HSE03 run on trigonal TiO2 (titanium(IV) oxide) (space group P3_221) finished: calculated smallest direct gap = 4.697 eV; vs observed: TiO2 (anatase, I41/amd): smallest direct gap = 3.5 eV
GW (G₀W₀@PBE) run on trigonal TiSiC2 (space group P3m1), -1% strain applied along the [0001] axis finished: calculated smallest direct gap = 1.781 eV
HSE06@PBE run on elpasolite caesium silver antimony chloride, (001)-plane biaxial strain: -1.5% finished: calculated smallest direct gap = 3.234 eV
DFT (PBE) run on rhombohedral Zn3TeO6 (trizinc tellurate) (space group R3) finished: calculated smallest direct gap = 1.289 eV
PBE0 run on half-Heusler TaFeSb finished: calculated smallest direct gap = 3.198 eV
r²SCAN+SOC run on monoclinic ordered Ge0.75Si0.25 (space group Cm) finished: calculated smallest direct gap = 0.577 eV
DFT (PBE) run on monoclinic SnCdGe2N4 (space group Cm), using the SnZnGe2N4 cell parameters finished: calculated smallest direct gap = 0.674 eV
HSE06@PBE run on trigonal MgZn2O3 (space group P3m1), (0001)-plane biaxial strain: -2% finished: calculated smallest direct gap = 3.096 eV; vs observed: MgZn2O3 (alloy, P63mc): band gap = 3.99 eV (film, optical transmission)